Simulation summary

vdW-DF gives face-centered cubic Al (-2% uniaxial strain along [001]) a DOS within ~0.2 eV of EF of 0.423 states/eV per atom, an avg. Fermi velocity vF of 14.40 10⁵ m/s, a Drude ħω_p (rms average over x, y and z) of 12.43 eV, a free-carrier plasma energy in the ab plane of 12.52 eV, a Drude plasma energy ħω_p along the c axis of 12.25 eV and a mean ρ0 × λ over crystal directions of 5.132 10⁻¹⁶ Ω m². Experiment gives unstrained Al (Fm-3m) a plasma energy of 12.3 eV (Drude fit to optical data), a plasma energy of 14.9 eV and a product of resistivity and mean free path of 7.6 10⁻¹⁶ Ω m² (single crystal, by Fuchs' model, residual resistivity against thickness). Experiment gives unstrained Al (fcc, Fm-3m) a plasma energy of 14.75 eV (optical).
r2SCAN gives tetragonal CuRuWTi (P4mm) a DOS within ~0.2 eV of EF of 0.393 states/eV per atom, an avg. Fermi velocity vF of 4.096 10⁵ m/s, a Drude ħω_p (rms average over x, y and z) of 3.639 eV, a free-carrier plasma energy in the ab plane of 4.165 eV, a Drude plasma energy ħω_p along the c axis of 2.243 eV and a mean ρ0 × λ over crystal directions of 17.15 10⁻¹⁶ Ω m².
PBEsol predicts that hexagonal Zn5Ca (P6/mmm) (on the lattice of CaPd5) has a DOS within ~0.2 eV of EF of 0.371 states/eV per atom.
LDA predicts that β-AgMg (on the lattice of MgHg) has a DOS within ~0.2 eV of EF of 0.295 states/eV per atom and an avg. Fermi velocity vF of 12.51 10⁵ m/s.
PBEsol gives LiAu3 (Pm-3m) a DOS within ~0.2 eV of EF of 0.310 states/eV per atom, an avg. Fermi velocity vF of 7.356 10⁵ m/s, a Hill-averaged shear modulus GH of 36.02 GPa, an E_VRH of 98.96 GPa, an elastic stiffness constant C11 of 162.2 GPa and an elastic stiffness constant C12 of 114.9 GPa.
r2SCAN gives fcc La (Fm-3m) a DOS within ~0.2 eV of EF of 1.812 states/eV per atom, an avg. Fermi velocity vF of 4.133 10⁵ m/s, a Hill-averaged shear modulus GH of 10.35 GPa, an E_VRH of 26.90 GPa, an elastic stiffness constant C11 of 30.65 GPa and an elastic stiffness constant C12 of 18.21 GPa. Measurements on La (Fm-3m) find a C11 of 34.5 GPa (fcc, single crystal, 298 K, metastable fcc phase) and a C12 of 20.4 GPa (fcc, single crystal, 298 K, metastable fcc phase). Measurements on La (A3 (hexagonal), P63/mmc) find a shear modulus of 14.91 GPa. Measurements on La (hexagonal, P63/mmc) find a Young's modulus of 38.4 GPa (298 K).
LAK gives ε-ZrH2 (I4/mmm) a DOS within ~0.2 eV of EF of 0.213 states/eV per atom.
PBE predicts that B2 AlRu (-0.75% biaxial strain in the (111) plane) has a DOS within ~0.2 eV of EF of 0.801 states/eV per atom, an avg. Fermi velocity vF of 5.502 10⁵ m/s, a Drude ħω_p (rms average over x, y and z) of 7.785 eV, a free-carrier plasma energy in the ab plane of 7.817 eV, a Drude plasma energy ħω_p along the c axis of 7.721 eV and a mean ρ0 × λ over crystal directions of 5.577 10⁻¹⁶ Ω m².
LDA gives AlB2-type ZrB2 (P6/mmm) a DOS within ~0.2 eV of EF of 0.101 states/eV per atom, a Hill-averaged shear modulus GH of 250.5 GPa, an E_VRH of 569.3 GPa, an elastic stiffness constant C11 of 605.1 GPa, an elastic stiffness constant C12 of 60.58 GPa and an elastic stiffness constant C13 of 137.2 GPa. As measured, ZrB2 (P6/mmm) has a shear modulus of 220 GPa (ceramic), a Young's modulus of 500 GPa (ceramic, 298 K), a C11 of 567.8 GPa (single crystal, 300 K), a C12 of 56.9 GPa (single crystal, 300 K) and a C13 of 120.5 GPa (single crystal, 300 K).
PBE gives trigonal Sc2C (P-3m1) a DOS within ~0.2 eV of EF of 0.902 states/eV per atom and an avg. Fermi velocity vF of 2.104 10⁵ m/s.
WC predicts that cubic WSi (Pm-3m) (on the lattice of RuSi) has a DOS within ~0.2 eV of EF of 0.948 states/eV per atom and an avg. Fermi velocity vF of 5.341 10⁵ m/s.
PBEsol gives trigonal NbHfN (P3m1) a DOS within ~0.2 eV of EF of 0.236 states/eV per atom, an avg. Fermi velocity vF of 3.587 10⁵ m/s, a Hill-averaged shear modulus GH of 117.4 GPa, an E_VRH of 300.2 GPa, an elastic stiffness constant C11 of 406.1 GPa and an elastic stiffness constant C12 of 143.3 GPa.